Task: estimate the HSE06 result for Ba2PbO4 (#139) (in the unit cell of Ba2SnO4).
Answer: theoretical direct band gap 3.020 eV

Task: estimate the LDA result for Mg3SeTe2 (#156).
Answer: theoretical direct band gap 1.822 eV

Task: estimate the HSE06@PBE result for Ca2OBr2 (#65).
Answer: theoretical direct band gap 4.518 eV

Q: What does PBE0 give for InAl2Sb3 (#156) (+0.5% uniaxial deformation along [1-100])?
A: The theoretical direct band gap is 1.718 eV.

Measurements on unstrained SiC (3C, F-43m) find a smallest direct gap of 6.0 eV (298 K).
Task: estimate the r2SCAN result for 4H-SiC ((11-20)-plane biaxial strain: -1%).
Answer: theoretical direct band gap 3.798 eV

Task: estimate the GW (G0W0@PBE) result for ordered AlP0.4As0.6 (#160).
Answer: theoretical direct band gap 3.015 eV

As measured, unstrained Si3N4 (cubic spinel, Fd-3m) has a band gap of 4.8 eV (powder, soft X-ray absorption and emission spectroscopy).
Q: What does HSE06@PBE give for willemite-II Si3N4 (I-43d) (+1.2% uniaxial strain along [111])?
A: The theoretical direct band gap is 5.576 eV.

Task: estimate the HSE06@PBE result for ordered In0.5Ga0.5Te (#23) (remark: doubtful: the step to a band edge, which was taken from another method's bands, may not hold here).
Answer: theoretical direct band gap 0.478 eV

Task: estimate the PBE result for Na2TaNbO6 (R3).
Answer: theoretical direct band gap 2.720 eV

When CdCl2 (R-3m) is measured, the band gap is 6.4 eV (single crystal, near-normal-incidence reflectance).
Q: What does HSE06@PBE give for CdCl2 (Pnnm)?
A: The theoretical direct band gap is 4.169 eV.

Q: What does LDA give for a freestanding sheet of ZrS2 (uniaxial strain εxx = +0.75%, x ∥ shortest lattice vector)?
A: The theoretical direct band gap is 1.507 eV.

When unstrained Mg3P2 (Ia-3) is measured, the band gap is 1.6 eV (approximate value).
Q: What does GW (G0W0@LDA) give for Mg3P2 (#164) ((0001) biaxial strain, ε∥ = +1%, ε⊥ = 0)?
A: The theoretical direct band gap is 2.314 eV.